Experiment gives WO3 (P21/c) a band gap of 2.7 eV (n-type).
Task: estimate the HSE06 with spin-orbit coupling result for monoclinic tungstia (P21/c) (at the r2SCAN geometry).
Answer: calculated band-gap energy 2.85 eV

Task: estimate the r2SCAN+rVV10, corrected for spin-orbit coupling result for TlTiO(PO4) (thallium titanyl phosphate) (Pna21).
Answer: heat of formation -2.58 eV/atom

Q: What does r2SCAN+D4 give for Cs2SnP2Se6 (P21/c)?
A: The heat of formation is -0.71 eV/atom.

When BeO (P63mc) is measured, the zone-centre TO phonon is 678 cm⁻¹ (wurtzite, A1, Raman spectroscopy).
Task: estimate the revPBE+D3 result for alpha-beryllium monoxide (remark: the highest polar mode's).
Answer: TO(Γ) frequency 743 cm⁻¹

When EuAuSb (P63/mmc) is measured, the saturation moment per atom is 2.28 μB (single crystal, in a saturating field, along c, Isothermal magnetization at 2 K).
Q: What does HSE06+D3 give for EuAuSb (P63/mmc)?
A: The magnetic moment is 2.33 μ_B/atom.

Experimentally, YbAs (Fm-3m) has a C11 of 250.5 GPa (NaCl structure, single crystal, Brillouin scattering) and a C12 of 147.8 GPa (NaCl structure, single crystal, Brillouin scattering).
Task: estimate the BEEF-vdW result for YbAs (ytterbium monoarsenide) (Fm-3m).
Answer: shear modulus (isotropic average) 25.7 GPa, isotropic modulus of elasticity E 66.1 GPa, orientation-averaged Poisson's ratio 0.286, elastic stiffness c11 128 GPa, elastic stiffness c12 13.6 GPa and elastic stiffness c13 13.6 GPa

In experiments on Pd3Si (Pnma), the formation enthalpy is -252.3 kJ/mol.
Task: estimate the r2SCAN-L result for Fe3C-type Pd3Si.
Answer: heat of formation -0.53 eV/atom

In the lab, YGa (Cmcm) shows a = 4.302, b = 10.86, c = 4.073 Å (diffraction, on the paper's own axes).
Q: What does revTPSS give for YGa (Cmcm)?
A: The a-axis lattice constant is 4.286 Å, the unit cell dimension b is 10.842 Å and the lattice constant c is 4.036 Å.